{"formula": "hP16-tungsten triboride", "xc": "r2SCAN", "formation energy from the elements [eV per atom]": -0.30}
{"formula": "cerium nickel ruthenium silicide (Ce2NiRu3Si4)", "sg": "P-4m2", "xc": "r2SCAN", "remark": "the magnetic order is undecided", "magnetic moment per atom [μB per atom]": 0.21}
{"formula": "In3Te2Se2(40-1) slab", "sg": "C2/m", "xc": "r2SCAN+rVV10", "surface energy σ [J/m2]": 0.36}
{"formula": "intermetallic Mn3Cu5(221) slab", "sg": "Cmmm", "xc": "r2SCAN", "work function φ [eV]": 4.55}
{"formula": "La4Te3S", "sg": "R-3m", "xc": "G0W0 from r2SCAN", "G0W0 electron lifetime at 2 eV [fs]": 2.7, "electron λ_inel (2 eV, G₀W₀) [nm]": 0.2, "electron λ_inel (5 eV, G₀W₀) [nm]": 0.5}
{"formula": "intermetallic MnFe8(5-4-13) slab", "sg": "R-3", "xc": "r2SCAN", "work function φ [eV]": 4.06}
{"formula": "InGeS3", "sg": "R-3", "xc": "Boltzmann equation in r2SCAN+rVV10", "fraction of the phonon thermal conductivity carried by interband tunneling at 300 K (r2SCAN BTE) [%]": 2.70, "r2SCAN+rVV10 anisotropy ratio (max/min) of the lattice thermal conductivity at 300 K": 3.89, "minimum over directions of the lattice thermal conductivity κl at 300 K from r2SCAN Boltzmann transport [W/(m·K)]": 1.97, "average frequency-normalised phonon broadening at 300 K from r2SCAN including dispersion interactions [%]": 1.9, "isotropic average of the lattice thermal conductivity tensor at 300 K (Boltzmann transport, r2SCAN meta-GGA) [W/(m·K)]": 5.75}
{"formula": "indium tin telluride (In2SnTe)", "sg": "I-42d", "xc": "HSEsol", "magnetic moment per atom [μB per atom]": 0.00}
{"formula": "CdSb4Te7", "sg": "P-3m1", "xc": "r2SCAN+D4", "bulk modulus [GPa]": 31}
{"formula": "copper indium telluride (Cu3InTe4)", "sg": "P-4m2", "case": "(111) facet", "xc": "r2SCAN", "work function φ [eV]": 4.93}
{"formula": "zinc-blende CdTe", "sg": "F-43m", "case": "temperature: 600, bands: hse06, carriers: electrons, doping: 19", "xc": "strained cells' stresses (r2SCAN+rVV10)", "longitudinal modulus used as AMSET input [GPa]": 61}
{"formula": "intermetallic Ho2Hg3Pb3", "sg": "Pmmm", "xc": "r2SCAN", "remark": "4f levels left out", "theoretical electronic band gap [eV]": 0.00}
{"formula": "titanium molybdenum boride (TiMoB2)", "sg": "Amm2", "xc": "r2SCAN with the coupling to phonons", "Sommerfeld coefficient γ (r2SCAN, SOC-corrected where applicable) [mJ/(mol K²)]": 1.81}
{"formula": "YZnPO", "sg": "R-3m", "xc": "Boltzmann equation in r2SCAN", "fraction of the phonon thermal conductivity carried by interband tunneling at 300 K (r2SCAN BTE) [%]": 2.00, "κL anisotropy (max/min) at 300 K from the r²SCAN phonon BTE": 1.62, "minimum over directions of the lattice thermal conductivity κl at 300 K from r2SCAN Boltzmann transport [W/(m·K)]": 6.06, "average phonon linewidth-to-frequency ratio at 300 K from the Boltzmann transport equation with r2SCAN [%]": 2.00, "average lattice thermal conductivity at 300 K (r2SCAN) [W/(m·K)]": 8.6}
{"formula": "potassium copper antimonide (K2CuSb)", "sg": "Cmcm", "xc": "r2SCAN", "density [g/cm3]": 3.37, "energy above the convex hull of competing phases [meV per atom]": 15, "crystal binding energy relative to isolated atoms [eV per atom]": 2.45}
{"formula": "strontium scandium oxide (Sr3Sc2O6)", "sg": "I4/mmm", "xc": "r2SCAN", "theoretical electronic band gap [eV]": 3.03}
{"formula": "chromium cobalt silicide (CrCoSi)", "sg": "Pnma", "xc": "HSE06", "theoretical electronic band gap [eV]": 0.47}
{"formula": "magnesium scandium aluminum oxide (MgScAlO4)", "sg": "Imma", "experiment": "MgScAlO4 (alloy, R-3m): highest zone-centre phonon = 840 cm⁻¹ (polarised Raman scattering)", "xc": "HSE06", "remark": "without LO-TO splitting", "maximum zone-center phonon frequency (no LO-TO splitting) [cm-1]": 700}
{"formula": "ZrSi2O6(010) slab", "sg": "C2/c", "xc": "r2SCAN", "remark": "perhaps lowered by a distortion", "surface energy σ [J/m2]": 1.49}
{"formula": "MnLaSbO6", "sg": "Pna21", "xc": "r2SCAN", "modulus of rigidity [GPa]": 93, "modulus of elasticity [GPa]": 236}
{"formula": "intermetallic PaCu2In", "sg": "Fm-3m", "xc": "PBEsol", "line resistivity at 8 nm linewidth and 300 K (square cross-section, spin-orbit effects included) [μΩ-cm]": 31.4}
{"formula": "intermetallic Ta6MoFe", "sg": "I4/mmm", "xc": "revTPSS", "density [g/cm3]": 15.70, "total density of states (TDOS) at EF [per eV per atom]": 0.61}
{"formula": "vanadium boride (V2B)", "sg": "I4/m", "case": "(211) facet", "xc": "r2SCAN", "work function φ [eV]": 4.60}
{"formula": "In3LiSb2Te2", "sg": "P-4m2", "xc": "HSE06", "theoretical min. direct gap [eV]": 0.92}
{"formula": "rock salt tin monoselenide(210) slab", "xc": "r2SCAN+rVV10", "remark": "perhaps lowered by a distortion", "surface energy σ [J/m2]": 0.34}
{"formula": "intermetallic FeCo3Al2", "sg": "P-3m1", "xc": "r2SCAN", "modulus of rigidity [GPa]": 117, "modulus of elasticity [GPa]": 293}
{"formula": "ZnTiN2 (zinc titanium nitride)", "sg": "Pna21", "xc": "r2SCAN with independent particles and HSE06's gap, at long wavelengths", "static birefringence Δn (IPA)": 0.051, "independent-particle refractive index in the long-wavelength limit": 2.56}
{"formula": "cubic K2TeCl6", "sg": "Fm-3m", "experiment": "K2TeCl6 (phase not stated): density = 2.645 g/cm³", "xc": "r2SCAN+rVV10", "density [g/cm3]": 2.75, "energy above the convex hull of competing phases [meV per atom]": 15, "crystal binding energy relative to isolated atoms [eV per atom]": 2.87}
{"formula": "CdSbS2Br", "sg": "C2/m", "xc": "HSE06+D3", "theoretical electronic band gap [eV]": 2.35}
{"formula": "LiInSiO4", "sg": "Pnma", "xc": "r2SCAN", "r2SCAN phonon thermal conductivity in the a direction at 300 K from Boltzmann transport theory [W/(m·K)]": 3.31, "phonon thermal conductivity along b at 300 K from r²SCAN Boltzmann transport calculations [W/(m·K)]": 4.43, "c-axis phonon thermal conductivity κph at T = 300 K (Boltzmann transport equation, r²SCAN meta-GGA) [W/(m·K)]": 3.99, "phonon mean free path at 50% cumulative lattice thermal conductivity at 300 K (BTE, r2SCAN) [nm]": 24.0, "κL (avg., isotopically pure, 300 K, r2SCAN-BTE) [W/(m·K)]": 3.94, "r2SCAN BTE 4ph share of heat-carrying phonon scattering at T = 300 K [%]": 9.3}
{"formula": "barium aluminum nitride (Ba3Al3N5)", "sg": "P-1", "xc": "r2SCAN", "highest principal lattice thermal conductivity (LTC) at 300 K from an r2SCAN phonon BTE calculation [W/(m·K)]": 4.86}
{"formula": "Ag2GaBSe4", "sg": "I-4", "xc": "HSE06", "high-frequency relative permittivity": 7.24, "min. optical phonon freq. (Γ point) [cm-1]": 29, "highest zone-centre phonon wavenumber with the longitudinal-optical (LO) correction [cm-1]": 576}